Calculated properties

T2-Nb5B2Si by SevenNet-l3i5 (machine-learned potential) => volume per atom 14 Å3/atom
tetragonal SrHfO3 in I4/mcm, #140, uniaxial strain ε = +1.5% along [100] by PET-OMat-S (machine-learned potential) => volume per atom 14 Å3/atom
CrNiAs in P-62m, #189, [11-20]–[1-100] shear strain: +6.75% by revPBE => net spin moment 1.0 μB per atom; vs measured: unstrained CrNiAs (P-62m): saturation moment per atom 0.3713 μB (powder, 4.2 K, SQUID magnetometry)
CaFCl in P6_3/mmc, #194, uniaxial strain ε = +0.75% along [1-100] by PBE+D3 => reciprocal of the direction-averaged inverse hole effective mass 1.404 m_e
IrCo2Pt in C2/m, #12, biaxial ε∥ = +1%, (001) plane by PET-OMat-S (machine-learned potential) => E_strain 2.906 meV per atom, average in-plane stress (tensile positive) 3.452 GPa
TmCoAl in Amm2, #38 by PBE => lattice constant a 8.366 Å, b 5.339 Å, lattice parameter c 9.128 Å
AgCu2Sn in Pmm2, #25, uniaxial strain ε = -1.5% along [001] by PET-OMat-S (machine-learned potential) => E_strain 0.423 meV per atom, uniaxial tensile stress (negative in compression) -0.543 GPa
CuSnAl in Fmmm by PBEsol => computed energy gap 0.0 eV
BiSb3SeTe5 in R3m, #160, biaxial ε∥ = +2%, (0001) plane by PBE+D3(BJ) => E_strain 5.296 meV per atom, average in-plane stress (tensile positive) 1.345 GPa
BiIn2GaO6 in R3, #146 by r²SCAN => softest optical mode frequency at q = 0 (negative if unstable) 107.3 cm⁻¹
Li8GeO6 in R-3, #148 by PBEsol => softest optical mode frequency at q = 0 (negative if unstable) 204.6 cm⁻¹, ⟨ε∞⟩ 3.296, n∞ (orientational average) 1.815, linear birefringence (e-ray index minus o-ray index) 0.019
VZr2CN2 in I4mm, #107 by MACE-MPA-0 (machine-learned potential) (remark: without LO-TO splitting) => highest optical phonon frequency at Γ 616 cm⁻¹
Ti3AlB in Pm-3m, #221 by AM05 => electronic density of states near the Fermi level (within about 0.2 eV) 0.605 states/eV per atom
Al4HfZrC5 in R3m, #160 by MACE-MPA-0 (machine-learned potential) => bulk modulus K 194 GPa
InBP2 in P-4m2, #115, (001)-plane biaxial strain: +3%, cell clamped out of plane by PBE+D4 => E_strain 19.26 meV per atom, average in-plane stress (tensile positive) 5.549 GPa
Ba2YNbO6 in Fm-3m, #225, (001)-plane biaxial strain: +1.5%, cell clamped out of plane by PBE => E_strain 6.547 meV per atom, average in-plane stress (tensile positive) 4.589 GPa
Ni3Au5 in P4mm, #99 by LDA => net spin moment 0.1 μB per atom
ZrCl2, atomically thin sheet by r²SCAN => CBM depth below vacuum 4.0 eV
Cd3Be3SSe5 in P3m1, #156, (0001)-plane biaxial strain: -4.5%, cell clamped out of plane by PBEsol+D3 => electron effective mass m* 0.15 m_e
YAlO3 in Imma, #74 by r²SCAN => electron effective mass m* 0.77 m_e
Na2CdSnSe4 in I-42m, #121, cell parameters taken from Na2CdSnTe4 by HSE06@PBE => computed energy gap 2.0 eV
Co2PdPtCu4 in P4mm, #99 by EAM (force field) => elastic constant C44 76.91 GPa, isotropic Poisson ratio (VRH) 0.343, polycrystalline longitudinal sound velocity 4.185 km s⁻¹, transverse wave speed cT in a polycrystalline solid 2.044 km s⁻¹, Debye temperature from elastic constants 295.5 K
vacancy-ordered double perovskite Rb2TeCl6 by revPBE+D3(BJ) => static dielectric constant κ 8
Ni3SO6 in R3, #146, cell parameters taken from Ni3SeO6 by r²SCAN => highest spin magnetic moment among all atomic sites 1.654 Bohr magnetons
BaSrHf2O6 in P4/mmm, #123, biaxial ε∥ = +2%, (001) plane by PBEsol => computed energy gap 3.4 eV
WMoSeTe2S in P3m1, +1% biaxial strain in the (0001) plane by r²SCAN => computed energy gap 0.5 eV
beta-Sn in I41/amd, -1% biaxial strain in the (001) plane by PW91 => volume per atom 29 Å3/atom; vs measured: unstrained Sn (I41/amd): volume 27.05 Å³/atom (diffraction)
InBiSb2 in P-4m2, #115 by SevenNet-l3i5 (machine-learned potential) (remark: doubtful: it relaxed to a cell whose proportions differ from the given one's by over 8%) => volume per atom 41 Å3/atom
SnLa2TiO6 in R-3 by mBJ => electron effective mass m* 1.32 m_e
AgPbAs in P4_2/mmc, #131, external pressure of 6 GPa by PBEsol => volume per atom 25 Å3/atom
gamma-Si3N4 in Fd-3m, #227, biaxial ε∥ = -0.8%, (001) plane by GFN1-xTB (tight binding) => volume per atom 9 Å3/atom; vs measured: unstrained Si3N4 (P63/m): volume 10.39 Å³/atom (150 K, diffraction)
BaPb2As2O8 in P1, #1, biaxial ε∥ = -2%, (010) plane by PBEsol => computed energy gap 3.2 eV